First-principles data

HSE06 predicts that Al3As2P [P3m1] has a calculated smallest direct gap of 3.019 eV.

GW (G0W0 from PBE) gives CaO$_3$Ti [Amm2] a calculated smallest direct gap of 4.762 eV. When CaO3Ti (orthorhombic perovskite, Pnma) is measured, the smallest direct gap is 3.5 eV (Gamma-Gamma, approximate).

HSE06@PBE gives AsBCa$_3$O$_3$ [P6$_3$/mmc] a calculated smallest direct gap of 2.923 eV.

HSE06@PBE gives GaLiO$_2$ [P4$_1$2$_1$2] (same cell size and shape as LiAlO$_2$) a calculated smallest direct gap of 5.266 eV. As measured, unstrained GaLiO2 (Pna21) has a band gap of 5.6 eV (powder, optical band gap).

HSE06 gives KLaO$_6$TiZr [P2/m] a calculated smallest direct gap of 3.958 eV.

GGA-PBEsol predicts that NaCl-type IK (-1.5% strain applied along the [110] axis) has a calculated smallest direct gap of 3.834 eV. Experiment gives unstrained IK (rocksalt, Fm-3m) a band gap of 6.3 eV (80 K, direct, Γ15(3/2)-Γ1 interband threshold, optical absorption).

HSE06@PBE gives GeSb$_3$Te$_7$Y [P3m1] a calculated smallest direct gap of 0.663 eV.

GFN1-xTB (tight binding) gives a 2D form of MoS$_4$Se$_2$W$_2$ a calculated smallest direct gap of 1.834 eV.